GLLB-SC run on Cd3HgCl5Br3 [Cm] finished: effective mass of electrons = 0.57 m₀
DFT-PBEsol run on InGa3Al4N8 [Pm], neutral Va(Al) (site 1 of 4), 32 atoms/cell finished: mean outward displacement of first-shell atoms from the defect site = 0.237 angstrom, largest host-atom relaxation distance = 0.310 angstrom
DFT (LDA) run on SnPbSeTe [I-4m2] finished: mean atomic volume = 29 Å³ per atom
DFT-r2SCAN run on (11-20) TiNbInC surface [P-6m2], 6.3 Å thick layer finished: density of electronic states g(E) within roughly 0.2 eV on either side of the Fermi level = 0.543 states/eV per atom
DFT-PBE run on Pd [Fm-3m] finished: mean atomic volume = 15 Å³ per atom [lab value: volume 14.75 Å³/atom (diffraction)]
HSE03 run on (110) ordered Hf0.5Zr0.5O2 surface [I41/a], 3.6 Å thick layer finished: E_vac − E_CBM = 2.0 eV
LAK run on ordered Mg0.8Zn0.2O, (100)-oriented film, approximately 9 Å thick, {211} in cubic notation finished: computed min. direct gap = 0.340 eV
r2SCAN+D3(BJ) run on SrBiS2F [P4/nmm] finished: formation enthalpy = -2.1 eV per atom